| formula | space group | case | experimental value | functional | remark | V/N [Å³ per atom] |
|---|---|---|---|---|---|---|
| HfGeN₂ | R3m | - | - | PET-OMat-S (machine-learned potential) | doubtful: it relaxed to a cell whose proportions differ from the given one's by over 8% | 13.4 |
| Au₂S | Pn3̄m | - | volume = 21.09 Å³/atom (diffraction) | PBE | - | 25.3 |
| alpha-MoB₂ | P6/mmm | at 15 GPa | MoB2 (P6/mmm) at ambient pressure: volume = 8.14 Å³/atom (diffraction) | PBE | - | 8.4 |
| Be2C | Fm-3m | -3% biaxial strain in the (001) plane | unstrained Be2C (Fm-3m): volume = 6.77 Å³/atom (diffraction) | PBEsol | - | 6.3 |
| B1 ScS | - | at 7.5 GPa | ScS (Fm-3m) at ambient pressure: volume = 17.23 Å³/atom (diffraction) | PBEsol | - | 16.0 |
| cubic BaF₂ | - | +1.5% uniaxial strain along [110] | unstrained BaF2 (Fm-3m): volume = 19.86 Å³/atom (diffraction) | PBEsol | - | 19.6 |
| zinc-blende AlAs | F4̄3m | - | volume = 22.67 Å³/atom (diffraction) | PBE | - | 23.7 |
| NaTlO₂ | R3̄m | at 1.5 GPa | - | PET-OMAD-S (machine-learned potential) | - | 13.3 |
| NbGa₂ | P6/mmm | - | - | r2SCAN | - | 15.9 |
| IrO₂ | P4₂/mnm | -1.5% biaxial strain in the (100) plane | unstrained IrO2 (P42/mnm): volume = 10.68 Å³/atom (diffraction) | MACE-MPA-0 (machine-learned potential) | - | 11.0 |
| Ag2InGe | P4/mmm | - | - | r2SCAN | - | 19.2 |
| rock-salt ZrN | Fm-3m | at 2.5 GPa | ZrN (Fm-3m) at ambient pressure: volume = 11.99 Å³/atom (diffraction) | PET-OMAD-S (machine-learned potential) | - | 11.7 |
| MgZnO₂ | P4/mmm | -1.2% biaxial strain in the (001) plane | - | AM05 | - | 9.5 |
| Be | P6₃/mmc | at 10 GPa | Be (P63/mmc) at ambient pressure: volume = 8.11 Å³/atom (diffraction) | PBE+D3 | - | 7.1 |
| TiTaCu₂ | Fm3̄m | - | - | PBEsol | - | 14.3 |
| AlNiBN | P4/nmm | - | - | PBEsol | - | 9.2 |